DFT results

C49 ZrSi₂, -1% biaxial strain in the (001) plane by r2SCAN -> unit cell dimension a 3.651 Å, cell parameter along the b axis 14.71 Å, c 3.686 Å, ρ 4.943 g/cm^3, mean nearest-neighbour (NN) spacing 2.566 Å, distance from zirconium to the closest atom in its first coordination shell 2.712 Å [experiment: ZrSi2 (Cmcm): a = 3.697, b = 14.74, c = 3.666 Å (powder, Debye-Scherrer X-ray diffraction, on the paper's own axes); unstrained ZrSi2 (orthorhombic, Cmcm): density 4860 kg/m³, or 4.86 g/cm³]